DFT results

According to PBEsol+U, a Ga dopant on an Al site in monoclinic sodium tetrafluoroaluminate in P2_1/m (1 out of 4) has a computed maximum gap around the Fermi energy of 5.887 eV and a computed electronic gap between occupied and empty levels of 5.887 eV.
According to rSCAN, a neutral native Mg interstitial in spinel magnesium scandium selenide (28-atom supercell) has a computed maximum gap around the Fermi energy of 1.535 eV and a computed electronic gap between occupied and empty levels of 0.000 eV. As measured, undoped MgSc2Se4 (Fd-3m) has a band gap of 2.3 eV (powder, optical absorption).
According to HSE12s, a neutral Cd vacancy (site 1 of 3) in monoclinic SnCd3Pb4Se8 in Pm (32-atom supercell) has a computed maximum gap around the Fermi energy of 0.507 eV and a computed electronic gap between occupied and empty levels of 0.507 eV.
According to N12-SX, a neutral P vacancy in B3N2P in C222 (72-atom cell) has a computed maximum gap around the Fermi energy of 1.384 eV, a computed electronic gap between occupied and empty levels of 1.080 eV, a M_tot per cell of 1 μ_B and a maximum site-projected spin moment of 0.154 μ_B.
According to AK13, orthorhombic MnSc2TeO8 in Cmmm has a computed maximum gap around the Fermi energy of 1.056 eV and a computed electronic gap between occupied and empty levels of 1.056 eV.
According to LAK, neutral Li at an interstitial site in triclinic Ga5In2Sb7 in P1 (28-atom supercell) has a computed maximum gap around the Fermi energy of 0.461 eV and a computed electronic gap between occupied and empty levels of 0.000 eV.
At the DFT-HSE06 level, B3 beryllium sulfide shows a computed maximum gap around the Fermi energy of 4.103 eV and a computed electronic gap between occupied and empty levels of 4.103 eV. Experiment gives it a band gap of 5.5 eV.
According to HISS, beta-sodium azide has a computed maximum gap around the Fermi energy of 5.897 eV and a computed electronic gap between occupied and empty levels of 5.897 eV.
At the DFT-r2SCAN level, a Zn dopant on an In site (next to 2 As and 2 P) in tetragonal AlIn4PAs4 in I-4m2 (1 out of 12) shows a computed maximum gap around the Fermi energy of 0.720 eV and a computed electronic gap between occupied and empty levels of 0.000 eV.
According to CAM-B3LYP, a S dopant on an O site (site 2 of 2) in rhombohedral ScY3O6 in R-3 (1 out of 24) (remark: doubtful: the cell isn't fully relaxed) has a computed maximum gap around the Fermi energy of 8.357 eV and a computed electronic gap between occupied and empty levels of 8.357 eV.
According to HLE17, Bi4Sb2Se4Te5 in P1 has a computed maximum gap around the Fermi energy of 0.687 eV and a computed electronic gap between occupied and empty levels of 0.687 eV.
According to DFT-HSE06, hexagonal nickel(II) chloride in P6_3mc has a computed maximum gap around the Fermi energy of 4.123 eV, a computed electronic gap between occupied and empty levels of 4.123 eV and a maximum site-projected spin moment of 1.631 μ_B. In the lab, NiCl2 (CdCl2 type, R-3m) shows an ordered moment of 2.11 μB (for Ni). In the lab, NiCl2 (R-3m) shows a band gap of 4.7 eV.